Task: estimate the rev-vdW-DF2 result for In2GaAlAs3P in Cm (-2% biaxial strain parallel to (001)).
Answer: calculated direct gap E_g,dir 0.401 eV

Task: estimate the CHGNet 0.3.0 (machine-learned potential) result for CsSrH2F in P4/mmm (+3% biaxial strain parallel to (001)).
Answer: E(ε) − E(0) 5.612 meV per atom and mean in-plane normal stress in the tension-positive convention 1.318 GPa

Q: What does r²SCAN+rVV10 give for Pb4GeTe5 in Immm?
A: The calculated direct gap E_g,dir is 0.698 eV.

Task: estimate the r2SCAN result for Ir4P4Te3S in R3.
Answer: volume per atom 17.8 Å3/atom

Q: What does r2SCAN give for RbCsY2Se4 in P-6m2 (remark: without LO-TO splitting)?
A: The highest phonon wavenumber at q = 0 (without LO–TO splitting) is 229 1/cm.

Task: estimate the RPA@r²SCAN result for ScZr2 in I4/mmm.
Answer: ΔE_f 0.05 eV per atom

Task: estimate the r2SCAN result for YRhF6 in R-3.
Answer: calculated energy band gap 2.58 eV

Q: What does PBEsol give for LaHgHfSb3 in P2_1/m?
A: The ΔE_f is -0.61 eV per atom.

Q: What does mTASK give for Mn2As in P4/nmm (+3% uniaxial strain along [100], other dimensions held)?
A: The DOS near E_F (about ±0.2 eV) is 0.375 states/eV per atom, the spin polarization ratio near the Fermi energy is -35.88 % and the maximum spin magnetic moment on a single atom is 4.357 μB.
In the lab, unstrained Mn2As (tetragonal, P4/nmm) shows an ordered moment of 3.5 μB (for Mn, 290 K, Mn II site).

Q: What does rigid-ion Morse (force field) give for SrAl4O7 in C2/c (+1% uniaxial strain along [010])?
A: The volume per atom is 12.6 Å3/atom.
When unstrained SrAl4O7 (C2/c) is measured, the volume is 13.03 Å³/atom (diffraction).

Task: estimate the rVV10 result for HfZrSnS6 in Cm (-1% biaxial strain in the (001) plane).
Answer: E(ε) − E(0) 2.124 meV per atom and mean in-plane normal stress in the tension-positive convention -1.479 GPa

Q: What does HLE17 give for MgS2 in Pnnm?
A: The calculated direct gap E_g,dir is 2.792 eV.